Co1 Ru1 Si4 (R-3m); PET-OMat-S (machine-learned potential); Voigt–Reuss–Hill shear modulus 44.68 GPa; aggregate Young's modulus Y (VRH) 122.5 GPa; single-crystal elastic constant C11 202.6 GPa; single-crystal elastic constant C12 118.4 GPa; single-crystal elastic constant C13 143.8 GPa; single-crystal elastic constant C33 221.6 GPa
Cu2 O1 (Pn-3m), +1.2% biaxial strain parallel to (111); optB88-vdW (remark: without LO-TO splitting); maximum zone-center phonon frequency (no LO-TO splitting) 623 1/cm [experiment: unstrained Cu2 O1 (cuprite, Pn-3m): highest zone-centre phonon = 605 cm⁻¹ (single crystal, infrared reflectance with Kramers-Kronig transformation)]
Hf1 O6 Zr2 (Immm), at 5 GPa; DFT (LDA); unit-cell edge length a 3.527 Å; lattice parameter b 4.989 Å; unit-cell edge length c 10.58 Å; density 8.150 g cm⁻³; average nearest-neighbor distance 2.152 Å; shortest Hf–neighbor distance in the first coordination shell 2.147 Å
Co6 Ta1 W1 (P-6m2), -2% biaxial strain parallel to (10-10); EAM (force field); cell volume per atom 12.3 Å3/atom
Ba2TiSnO6 (Fm-3m); DFT-PBE; enthalpy of formation -2.67 eV per atom
Rb4CuSbBr3 (P-6m2); DFT-PBE; enthalpy of formation -1.10 eV per atom
Cu1 Mn1 Te2 (P-3m1), in the unit cell of MnFeTe$_2$; DFT-PBE; density of electronic states g(E) within roughly 0.2 eV on either side of the Fermi level 0.717 states/eV per atom; mean Fermi speed 3.875 10⁵ m/s; spin polarization near the Fermi level -29.30 %; largest single-site spin moment (m$_{max}$) 3.126 μB
Ge2 Mn1 Ni2 (Cmcm); SCAN (remark: doubtful); density of electronic states g(E) within roughly 0.2 eV on either side of the Fermi level 1.246 states/eV per atom
Co (Fm-3m); DFT-r2SCAN; density of electronic states g(E) within roughly 0.2 eV on either side of the Fermi level 0.649 states/eV per atom; mean Fermi speed 5.398 10⁵ m/s; spin polarization near the Fermi level -60.69 %; largest single-site spin moment (m$_{max}$) 1.909 μB [experiment: Co (cubic close-packed (fcc), nanocrystalline, Fm-3m): ordered moment = 1.8 μB (film, 21.6 nm, for Co, 300 K, SQUID magnetometry)]
Ag2 Mo1 O6 Ti1 (P4/mmm); DFT-PBE (remark: without LO-TO splitting); maximum zone-center phonon frequency (no LO-TO splitting) 728 1/cm
Ca1 H8 Mg3 (Immm), at 1.5 GPa; PBE+D3(BJ); cell volume per atom 10.8 Å3/atom
Al4 S3 Se1 (P-6m2); MACE-MPA-0 (machine-learned potential) (remark: doubtful: it includes the strain energy of another functional's geometry); enthalpy of formation -0.79 eV per atom
Al1 Ga1 In2 S6 (P-6m2); HSE06@PBE; calculated E$_g$ 1.28 eV
Br1 Cl1 Zr1 (P4/nmm), in the unit cell of TiBrCl; PET-OMat-S (machine-learned potential) (remark: without LO-TO splitting); maximum zone-center phonon frequency (no LO-TO splitting) 241 1/cm
Al4 Pt1 (I4/m); revPBE; density of electronic states g(E) within roughly 0.2 eV on either side of the Fermi level 0.378 states/eV per atom
orthorhombic ZnSiN$_2$, uniaxially strained by -1% along [010]; CHGNet 0.3.0 (machine-learned potential); elastic strain energy 0.705 meV/atom; applied uniaxial stress (σ > 0 for tension) -2.139 GPa
RbKCd2F6 (Fm-3m); SevenNet-l3i5 (machine-learned potential); lowest zone-centre optic mode frequency (negative when imaginary) -83.57 1/cm
Ge2 Pb2 Se3 Te3 (Cm); PET-OMat-S (machine-learned potential) (remark: doubtful: it includes the strain energy of another functional's geometry); enthalpy of formation -0.15 eV per atom
Ba1 O6 Ru2 Sr1 (Imm2), +2% biaxial strain in (001), no Poisson relaxation; DFT-r2SCAN; calculated E$_g$ 0.00 eV
Al2 In1 N4 Y1 (Cm); PET-OMAD-S (machine-learned potential); enthalpy of formation -0.97 eV per atom
InTe (R3m); PBE+D3(BJ) (remark: without LO-TO splitting); maximum zone-center phonon frequency (no LO-TO splitting) 201 1/cm
Bi2 Gd1 I1 O4 (P4/mmm), at 2 GPa; DFT-PBEsol; unit-cell edge length a 3.898 Å; unit-cell edge length c 9.332 Å; density 8.970 g cm⁻³; average nearest-neighbor distance 2.415 Å; shortest Gd–neighbor distance in the first coordination shell 2.392 Å; maximum distance from Gd to its first-shell neighbors 2.392 Å [experiment: Bi2 Gd1 I1 O4 (P4/mmm) at ambient pressure: a = 3.926, c = 9.578 Å (powder, diffraction)]
Ag1 Au1 Sn3 (C2); r²SCAN+SOC; density of electronic states g(E) within roughly 0.2 eV on either side of the Fermi level 0.353 states/eV per atom
Co1 Cu1 In1 (P6$_3$/mmc); DFT-PBEsol; cell volume per atom 13.9 Å3/atom
Br1 Cs1 (P6$_3$/mmc); WC; Voigt–Reuss–Hill shear modulus 2.36 GPa; aggregate Young's modulus Y (VRH) 6.60 GPa; total energy with respect to the CsCl structure type 67.47 meV/atom; Hill-averaged Poisson ratio 0.399 [experiment: Br1 Cs1 (Pm-3m): Young's modulus = 22 GPa, Poisson's ratio = 0.263 (298 K, adiabatic, Hill average of single-crystal elastic constants, ultrasonic); Br1 Cs1 (cubic, Pm-3m): shear modulus = 8.8 GPa (293 K, polycrystal average from single-crystal data)]
Cd2 Se1 Te1 (P3m1); DFT-PBE; calculated minimum direct band gap 0.284 eV
As1 Mn4 Sb3 (P-6m2); DFT-PBE; DOS(E$_F$) 0.632 states/eV per atom; spin polarization near the Fermi level -5.14 %; largest single-site spin moment (m$_{max}$) 3.143 μB
Mo3 S8 V1 (P-6m2); PBE+D3(BJ); calculated E$_g$ 0.00 eV
As5 In6 Sb1 (Pm); DFT (LDA) (remark: doubtful: it includes the strain energy of another functional's geometry); enthalpy of formation -0.17 eV per atom
beta-Si3N4 (P63/m), at 15 GPa; DFT-PBEsol; cell volume per atom 9.9 Å3/atom [experiment: Si3N4 (P63/m) at ambient pressure: volume = 10.39 Å³/atom (150 K, diffraction)]
Ge1 Ni2 Si1 (Pmn2$_1$), under uniaxial strain of +2.4% in the [001] direction, other dimensions fixed; DFT-PBEsol; density of electronic states g(E) within roughly 0.2 eV on either side of the Fermi level 0.310 states/eV per atom
C1 Pb1 Si1 Sn1 (Cm), at 0.5 GPa; AM05; calculated E$_g$ 0.00 eV